DFT results

When the (011) surface of VO2(M1) is calculated with r2SCAN, the work function is 5.8 eV. When VO2 (P21/c) is measured, the work function is 4.81 eV.

When the (30-31) surface of kagome SnFe is calculated with r2SCAN, the work function is 4.3 eV. In the lab, SnFe (hexagonal kagome (alternating Fe3Sn and Sn2 layers), P6/mmm) shows a work function of 4.1 eV (film, (0001) face, secondary electron cut-off photoemission).

When the (105) surface of Bi2MgBa (space group I4/mmm, #139) is calculated with r2SCAN+rVV10, the work function is 3.4 eV.

When the (101) surface of CuHfSi (space group Pnma, #62) is calculated with r2SCAN, the work function is 4.6 eV.

We ran r2SCAN on the (211) surface of VTc4Si3 (space group I4/mcm) and found that its work function is 4.7 eV.

We ran r2SCAN on the (0001) surface of MoNb4Hf (space group P-3m1, #164) and found that its work function is 3.6 eV.

When the (110) surface of ZrScN2 (space group P4/mmm, #123) is calculated with r2SCAN, the work function is 2.2 eV.

We ran r2SCAN on the (010) surface of orthorhombic SnTi3 and found that its work function is 4.4 eV.

When the (310) surface of WTa2LuDyCaN6 (space group C2221, #20) is calculated with r2SCAN, the work function is 3.1 eV.

When the (01-11) surface of TcPt2 (space group P-3m1) is calculated with r2SCAN+rVV10, the work function is 5.4 eV.

When the (101) surface of Hg2PoSe (space group P2/m, #10) is calculated with r2SCAN+rVV10, the work function is 4.9 eV.

When the (010) surface of Sc5BiSe4 (space group Immm, #71) is calculated with r2SCAN, the work function is 3.0 eV.

When the (111) surface of Rb3Te (space group Pnma, #62) is calculated with r2SCAN, the work function is 2.1 eV.

When the (10-12) surface of Fe6MnGe2 (space group P-3m1, #164) is calculated with r2SCAN, the work function is 3.8 eV.

We ran r2SCAN on the (001) surface of Ni4O5 (space group I4/m) and found that its work function is 5.1 eV.

We ran PBEsol on the (102) surface of ScGeO (space group P4/nmm, #129) and found that its work function is 3.9 eV.

When the (112) surface of InPd5As (space group P4/mmm, #123) is calculated with r2SCAN, the work function is 4.7 eV.